DFT results

## SrPtO3 (Cmcm)
r²SCAN results
remark: doubtful
hole effective mass (harmonic mean over directions): 1.916 m₀

## NaCu3O2 (P2)
HSE06 results
remark: doubtful
hole effective mass (harmonic mean over directions): 1.123 m₀

## zinc-blende SiGe, biaxially strained by -1.2% in the (110) plane
TPSSh results
calculated energy band gap: 0.87 eV
observed: Si0.5Ge0.5 (alloy, amorphous): optical gap = 1.43 eV (film, hydrogenated a-Si,Ge:H, about 50 at.% Ge, magnetron sputtered, Tauc plot)

## Mg2HgZn3Te6 (P3m1)
PBEsol results
remark: doubtful
direction-averaged optical dielectric constant: 8.667
directionally averaged long-wavelength refractive index: 2.944

## Mn4Fe2GeSi (P-4m2), under 4 GPa pressure
PBEsol+DMFT results
calculated energy band gap: 0.00 eV

## AgBrCl (P21/m), +2% [010] uniaxial strain
r2SCAN+D4 results
density of states within about 0.2 eV of the Fermi energy: 0.726 states/eV per atom

## Ge2SiC (Pmm2), biaxially strained by -1.5% in the (001) plane
PET-MAD-S 1.6 (machine-learned potential) results
remark: doubtful: it relaxed to a cell whose proportions differ from the given one's by over 8%
elastic strain energy: 4.172 meV atom⁻¹
direction-averaged in-plane stress σ_ip (positive for tension): -2.796 GPa

## Rh5Au4 (I4/mmm)
r²SCAN results
density of states within about 0.4 eV of the Fermi energy: 1.420 states/eV per atom
maximum zone-centre vibrational frequency of the computational cell: 200.1 cm⁻¹

## CaYS2 (P4/mmm)
TM results
density of states within about 0.2 eV of the Fermi energy: 0.272 states/eV per atom
average electron speed at the Fermi level: 8.230 10⁵ m/s

## CuInSn (P4/nmm)
r²SCAN results
density of states within about 0.2 eV of the Fermi energy: 0.384 states/eV per atom
unscreened plasma energy averaged over polarisation directions: 7.257 eV
bare in-plane plasma frequency ω_p,ab: 7.394 eV
c-axis Drude plasma frequency: 6.976 eV
bulk resistivity × MFP, directional mean: 10.62 10⁻¹⁶ Ω m²
ρ_0λ within the basal plane: 10.26 10⁻¹⁶ Ω m²

## LaNbO4 (P2/c)
r²SCAN results
remark: without LO-TO splitting
highest-frequency Γ mode without LO–TO splitting: 788 cm⁻¹
observed: LaNbO4 (C2/c): highest zone-centre phonon = 803 cm⁻¹ (at room temperature, by Raman spectroscopy, on a polycrystal)

## ScPdGa5 (P4/mmm)
r²SCAN results
phonon-limited basal-plane resistivity at 300 K: 13.23 uOhm cm
e-ph resistivity at 300 K (I ∥ c): 32.59 uOhm cm
e-ph coupling constant: 0.496
electron mean free path at 300 K: 7.834 nm

## CdLuAsS (R3m)
AM05 results
cell volume per atom: 28.2 Å³ per atom

## LiPtIn2 (Fm-3m)
PBEsol results
elastic tensor component C44: 62.42 GPa
Hill-averaged Poisson ratio: 0.341
polycrystalline longitudinal elastic wave velocity v_l: 3.759 km s⁻¹
S-wave velocity of the polycrystalline material: 1.847 km s⁻¹
Debye temperature derived from elastic moduli: 239.0 K

## Sc3Ru2Al (P4/mmm)
optPBE-vdW results
formation energy: -0.61 eV atom⁻¹

## AuCd-type MoPt
r²SCAN results
remark: without LO-TO splitting
highest-frequency Γ mode without LO–TO splitting: 222 cm⁻¹

## AgAuAs2O4 (Pm)
PBEsol results
ε_s: 34.3

## TlInSeBr6 (I-4)
revM06 results
remark: doubtful: the step to a band edge, which was taken from another method's bands, may not hold here
calculated energy band gap: 3.78 eV

## YTi2Ru3 (P4/mmm)
PBEsol results
density of states within about 0.2 eV of the Fermi energy: 0.355 states/eV per atom
G_H: 79.37 GPa
Young's modulus (Voigt–Reuss–Hill average): 208.4 GPa
elastic tensor component C11: 350.0 GPa
elastic tensor component C12: 97.94 GPa
elastic tensor component C13: 114.2 GPa

## Ca2SSe (R-3m), +1.5% uniaxial deformation along [0001], cell otherwise fixed
PET-MAD-S 1.6 (machine-learned potential) results
elastic strain energy: 1.631 meV atom⁻¹
uniaxial normal stress (compression negative): 1.419 GPa

## Cd2Be2SSe3 (Amm2)
HSE06 results
calculated energy band gap: 2.47 eV

## MoTaNbC3 (P-3m1)
PET-OMat-S (machine-learned potential) results
lowest Γ-point phonon frequency excluding acoustic modes (imaginary reported as negative): -43.97 cm⁻¹

## γ-tungsten trioxide, -3% [100] uniaxial strain
HSE06 results
lowest Γ-point phonon frequency excluding acoustic modes (imaginary reported as negative): 39.90 cm⁻¹

## tin diselenide (Pbcn)
r²SCAN results
cell volume per atom: 26.5 Å³ per atom
observed: SnSe2 (P-3m1): volume = 25.64 Å³/atom (diffraction)

## GeSi2 (Imma), at 2 GPa
Tersoff (force field) results
cell volume per atom: 20.4 Å³ per atom

## TaNbPt2Pd8 (C2/m)
r²SCAN results
average distance d_avg from Nb to the 12 nearest atoms: 2.765 Å
average distance d_avg from Ta to the 12 nearest atoms: 2.761 Å

## In4Al4NAs7 (R3m)
r²SCAN results
formation energy: -0.43 eV atom⁻¹

## Cs4Li4Te3Se (I4mm)
r²SCAN results
remark: doubtful
conduction-band effective mass: 0.73 m₀

## Be2CdZnS4 (P3m1)
PBEsol results
elastic tensor component C13: 47.38 GPa
elastic tensor component C33: 185.4 GPa
elastic tensor component C44: 27.62 GPa
Hill-averaged Poisson ratio: 0.306
polycrystalline longitudinal elastic wave velocity v_l: 5.734 km s⁻¹
S-wave velocity of the polycrystalline material: 3.034 km s⁻¹

## V10CoNi (C2/m)
r2SCAN+rVV10 results
remark: doubtful: the cell and its end members may not have kept one structure
mixing enthalpy with respect to Cmmm V5Co and Cmmm V5Ni: 2.238 meV atom⁻¹

## CdI2-type hafnium diselenide, under 1.5 GPa pressure
LDA+SOC results
cell volume per atom: 22.4 Å³ per atom

## HfZrSe2Te2 (P-3m1)
HSE06 results
calculated energy band gap: 0.00 eV